Relaxed structures from a DFT study of interstitial Ti in Sb2Se3 (Pnma)

They can include metastable forms and reference structures, such as a clean host or a free molecule. Learned potentials proposed many of the starting structures, and made any amorphous part.

A periodic cell (Sb24Se36Ti, charge +3, net moment 1 μB), relaxed in DD-RSH-CAM:
61
Lattice="0 0 -11.609 0 -11.9659 0 -12.0115 0 0" pbc="T T T"
Sb -4.343 -4.995 -11.291
Sb -4.355 -9.026 -11.13
Sb -4.367 -0.974 -11.131
Se -10.356 -9.137 -10.901
Se -10.498 -4.999 -10.891
Se -10.362 -0.828 -10.909
Se -6.746 -5.016 -10.252
Se -6.777 -9.003 -10.109
Se -6.768 -1.012 -10.065
Ti -8.529 -10.985 -10.036
Sb -11.79 -10.967 -9.654
Sb -11.584 -6.974 -9.459
Se -3.593 -7.013 -9.453
Se -3.59 -2.997 -9.461
Se -3.484 -10.979 -9.369
Sb -11.589 -3.023 -9.438
Se -9.437 -7 -7.957
Se -9.434 -2.943 -7.964
Se -9.679 -10.964 -7.862
Sb -5.664 -6.945 -7.757
Sb -5.664 -3.005 -7.765
Sb -5.603 -10.957 -7.73
Se -0.534 -4.964 -7.453
Se -0.626 -8.907 -7.193
Se -0.63 -1.011 -7.194
Se -4.432 -4.978 -6.481
Se -4.446 -1.028 -6.451
Se -4.452 -8.904 -6.435
Sb -10.206 -4.967 -6.287
Sb -10.334 -8.808 -6.004
Sb -10.332 -1.112 -6.017
Sb -1.713 -10.92 -5.424
Se -7.463 -11.031 -5.299
Sb -1.784 -6.924 -5.265
Sb -1.782 -2.951 -5.268
Se -7.521 -6.973 -5.213
Se -7.524 -3.098 -5.227
Se -11.412 -10.946 -4.272
Se -11.378 -6.892 -4.304
Se -11.386 -3.023 -4.294
Sb -6.312 -9.002 -3.97
Sb -6.312 -1.07 -3.976
Sb -6.357 -5.028 -3.805
Se -2.496 -8.916 -3.566
Se -2.508 -0.978 -3.568
Se -2.476 -4.953 -3.469
Se -8.606 -8.955 -2.519
Se -8.607 -1.089 -2.525
Se -8.56 -5.012 -2.286
Sb -0.378 -8.91 -1.987
Sb -0.378 -0.945 -2.007
Sb -0.364 -4.922 -1.785
Se -5.355 -11.001 -1.73
Se -5.435 -7.048 -1.529
Se -5.435 -2.968 -1.502
Sb -7.814 -11.014 -1.157
Se -1.539 -10.906 -0.64
Sb -7.789 -6.974 -0.493
Se -1.512 -6.954 -0.538
Sb -7.796 -3.092 -0.478
Se -1.509 -2.881 -0.544

A periodic cell (Sb24Se36Ti, net moment 2 μB), relaxed in DD-RSH-CAM:
61
Lattice="0 0 -11.609 0 -11.9659 0 -12.0115 0 0" pbc="T T T"
Sb -4.275 -4.929 -11.252
Sb -4.261 -8.943 -11.217
Sb -4.265 -0.926 -11.226
Se -10.492 -4.995 -10.976
Se -10.414 -8.928 -10.889
Se -10.462 -1.02 -10.771
Se -6.663 -8.91 -10.166
Se -6.634 -4.953 -10.201
Se -6.642 -0.973 -10.183
Sb -11.716 -6.936 -9.574
Sb -11.75 -3.063 -9.494
Sb -11.76 -10.934 -9.443
Se -3.577 -10.919 -9.387
Se -3.449 -6.926 -9.438
Se -3.49 -2.945 -9.437
Se -9.49 -10.931 -8.087
Se -9.523 -6.953 -8.091
Se -9.522 -3.077 -8.074
Sb -5.763 -10.889 -7.889
Sb -5.604 -6.889 -7.888
Sb -5.644 -2.953 -7.879
Se -0.593 -1.038 -7.446
Se -0.63 -8.885 -7.346
Se -0.666 -5.018 -7.265
Se -4.543 -8.917 -6.509
Se -4.471 -4.904 -6.482
Se -4.572 -0.918 -6.529
Sb -10.265 -8.923 -6.316
Sb -10.27 -1.077 -6.305
Sb -10.298 -4.992 -6.219
Sb -1.896 -10.955 -5.53
Sb -1.767 -3.025 -5.315
Se -7.573 -10.977 -5.217
Se -7.529 -6.99 -5.245
Sb -1.698 -7.019 -5.17
Se -7.544 -2.991 -5.237
Se -11.447 -11.005 -4.546
Se -11.337 -2.947 -4.479
Se -11.305 -6.999 -4.28
Sb -6.32 -1 -3.965
Sb -6.338 -8.982 -3.947
Sb -6.377 -4.997 -3.872
Se -2.512 -0.87 -3.657
Se -2.46 -9.205 -3.572
Se -2.413 -4.926 -3.514
Ti -0.933 -11.181 -2.462
Se -8.5 -8.955 -2.306
Se -8.54 -4.955 -2.318
Se -8.479 -0.948 -2.295
Sb -0.187 -4.846 -1.733
Sb -11.697 -8.643 -1.591
Se -5.363 -6.935 -1.579
Se -5.375 -2.947 -1.56
Se -5.343 -10.921 -1.547
Sb -11.48 -1.609 -1.532
Se -1.459 -6.938 -0.664
Se -1.553 -2.946 -0.56
Sb -7.698 -10.934 -0.49
Sb -7.729 -6.962 -0.522
Sb -7.761 -2.975 -0.547
Se -1.561 -10.553 -0.216

A periodic cell (Sb24Se36Ti, charge +1, net moment 1 μB), relaxed in DD-RSH-CAM:
61
Lattice="0 0 -11.609 0 -11.9659 0 -12.0115 0 0" pbc="T T T"
Sb -4.413 -8.99 -11.34
Sb -4.208 -4.919 -11.278
Se -10.369 -5.053 -11.181
Sb -4.22 -0.964 -11.24
Se -10.349 -1.2 -11.05
Se -10.63 -9.2 -10.828
Se -6.712 -8.962 -10.13
Ti -1.173 -8.843 -10.145
Se -6.528 -5.017 -10.142
Se -6.558 -0.974 -10.138
Sb -11.629 -3.208 -9.768
Sb -11.464 -11.321 -9.638
Sb -11.97 -6.354 -9.496
Se -3.42 -2.973 -9.453
Se -3.431 -10.855 -9.423
Se -3.337 -7.043 -9.447
Se -9.786 -6.825 -8.067
Se -9.47 -11.098 -7.971
Se -9.566 -3.091 -8.021
Sb -5.559 -2.961 -7.875
Sb -5.551 -10.901 -7.792
Sb -5.456 -6.981 -7.788
Se -0.811 -8.969 -7.42
Se -0.715 -1.105 -7.149
Se -0.752 -4.809 -6.914
Se -4.396 -4.932 -6.453
Se -4.434 -0.958 -6.465
Sb -10.452 -8.953 -6.365
Se -4.439 -8.957 -6.351
Sb -10.278 -4.991 -6.178
Sb -10.312 -1.049 -6.245
Sb -1.807 -11.014 -5.321
Se -7.534 -7.005 -5.269
Se -7.507 -3.021 -5.251
Se -7.546 -11.009 -5.223
Sb -1.828 -6.919 -5.239
Sb -1.813 -2.978 -5.186
Se -11.388 -10.947 -4.397
Se -11.414 -7.065 -4.328
Se -11.486 -2.911 -3.992
Sb -6.379 -5.023 -3.904
Sb -6.385 -1.023 -3.909
Sb -6.444 -8.998 -3.834
Se -2.498 -9.01 -3.514
Se -2.558 -5.05 -3.416
Se -2.552 -0.813 -3.37
Se -8.482 -4.954 -2.271
Se -8.483 -1.032 -2.252
Se -8.579 -8.978 -2.236
Sb -0.278 -1.024 -2.105
Sb -0.328 -9.021 -2.005
Sb -0.299 -4.996 -1.994
Se -5.39 -6.956 -1.561
Se -5.411 -10.968 -1.52
Se -5.277 -2.984 -1.5
Se -1.435 -2.987 -0.666
Se -1.583 -7.076 -0.645
Sb -7.739 -6.97 -0.465
Sb -7.662 -3 -0.457
Sb -7.794 -10.973 -0.446
Se -1.612 -10.701 -0.407

A periodic cell (Sb24Se36Ti, net moment 2 μB), relaxed in HSE06 with forces of up to 0.10 eV/Å left:
61
Lattice="0 0 -11.609 0 -11.9659 0 -12.0115 0 0" pbc="T T T"
Sb -4.283 -4.931 -11.259
Sb -4.264 -8.939 -11.22
Sb -4.272 -0.928 -11.225
Se -10.49 -4.992 -10.969
Se -10.425 -8.929 -10.886
Se -10.46 -1.014 -10.779
Se -6.657 -8.913 -10.179
Se -6.627 -4.95 -10.204
Se -6.639 -0.97 -10.195
Sb -11.701 -6.931 -9.562
Sb -11.733 -3.056 -9.483
Sb -11.757 -10.944 -9.446
Se -3.581 -10.916 -9.404
Se -3.459 -6.921 -9.448
Se -3.501 -2.954 -9.449
Se -9.508 -10.933 -8.081
Se -9.517 -6.951 -8.084
Se -9.512 -3.075 -8.072
Sb -5.75 -10.892 -7.898
Sb -5.594 -6.895 -7.892
Sb -5.635 -2.943 -7.884
Se -0.589 -1.028 -7.441
Se -0.619 -8.895 -7.343
Se -0.656 -5.019 -7.261
Se -4.55 -8.924 -6.514
Se -4.478 -4.903 -6.497
Se -4.575 -0.915 -6.527
Sb -10.264 -8.921 -6.316
Sb -10.278 -1.084 -6.303
Sb -10.299 -4.99 -6.213
Sb -1.891 -10.951 -5.515
Sb -1.769 -3.013 -5.303
Se -7.57 -10.974 -5.216
Se -7.528 -6.987 -5.233
Sb -1.7 -7.037 -5.16
Se -7.541 -2.986 -5.227
Se -11.441 -11.006 -4.543
Se -11.346 -2.949 -4.481
Se -11.311 -6.992 -4.297
Sb -6.332 -0.995 -3.958
Sb -6.348 -8.983 -3.94
Sb -6.387 -4.994 -3.866
Se -2.479 -9.22 -3.57
Se -2.495 -0.857 -3.648
Se -2.4 -4.928 -3.525
Ti -0.921 -11.178 -2.459
Se -8.485 -8.953 -2.292
Se -8.534 -4.952 -2.308
Se -8.47 -0.95 -2.287
Sb -0.21 -4.849 -1.729
Sb -11.703 -8.67 -1.6
Se -5.366 -6.938 -1.577
Se -5.378 -2.945 -1.554
Se -5.345 -10.92 -1.53
Sb -11.506 -1.579 -1.542
Se -1.459 -6.957 -0.687
Se -1.56 -2.944 -0.581
Sb -7.694 -10.937 -0.489
Sb -7.718 -6.959 -0.52
Sb -7.753 -2.973 -0.548
Se -1.561 -10.563 -0.235

A periodic cell (Sb24Se36Ti, charge -1, atomic moments summing to 0.8 μB), relaxed in r2SCAN+rVV10:
61
Lattice="0 0 -11.609 0 -11.9659 0 -12.0115 0 0" pbc="T T T"
Sb -4.105 -8.955 -11.306
Sb -4.206 -0.96 -11.086
Se -10.473 -8.971 -10.982
Se -10.489 -5.011 -10.996
Sb -4.192 -5.019 -10.999
Se -10.481 -0.995 -11
Se -6.607 -8.968 -10.342
Se -6.659 -1.021 -10.268
Se -6.632 -4.952 -10.178
Sb -11.776 -10.967 -9.769
Sb -11.824 -6.99 -9.776
Sb -11.712 -3 -9.672
Se -3.557 -10.773 -9.383
Se -3.494 -7.198 -9.365
Se -3.499 -2.943 -9.315
Ti -5.177 -9.005 -8.214
Se -9.607 -10.898 -8.117
Se -9.636 -6.997 -8.13
Se -9.502 -2.969 -8.141
Sb -6.551 -6.479 -7.475
Sb -5.732 -2.908 -7.522
Sb -6.531 -11.457 -7.399
Se -0.739 -8.937 -7.287
Se -0.666 -4.944 -7.343
Se -0.663 -0.961 -7.346
Se -4.512 -5.024 -6.522
Sb -10.25 -4.979 -6.359
Sb -10.257 -0.975 -6.357
Se -4.457 -0.877 -6.447
Sb -10.343 -8.946 -6.273
Se -4.344 -8.945 -5.99
Sb -1.786 -10.891 -5.371
Sb -1.778 -6.972 -5.371
Sb -1.746 -2.95 -5.418
Se -7.501 -3.002 -5.2
Se -7.57 -7.023 -5.089
Se -7.591 -10.947 -5.011
Se -11.367 -2.957 -4.385
Se -11.36 -10.955 -4.346
Se -11.357 -6.925 -4.347
Sb -6.295 -4.963 -3.769
Sb -6.189 -8.981 -3.74
Sb -6.272 -1.058 -3.698
Se -2.502 -4.917 -3.564
Se -2.508 -0.973 -3.556
Se -2.382 -8.932 -3.501
Se -8.497 -8.961 -2.296
Se -8.534 -4.952 -2.338
Se -8.53 -1.036 -2.31
Sb -0.144 -8.91 -2.07
Sb -0.308 -4.889 -2.059
Sb -0.311 -0.96 -2.068
Se -5.376 -11.047 -1.605
Se -5.351 -6.885 -1.589
Se -5.345 -2.997 -1.589
Se -1.434 -10.876 -0.713
Se -1.442 -6.926 -0.728
Se -1.502 -2.919 -0.664
Sb -7.744 -6.935 -0.552
Sb -7.747 -11.038 -0.511
Sb -7.699 -3.004 -0.439
